crystal, method, energy of formation [eV/atom], experiment
CsCl-type HfRh, DFT (PBE), -0.82, formation enthalpy -191.6 kJ/mol (experimental value quoted from Topor and Kleppa)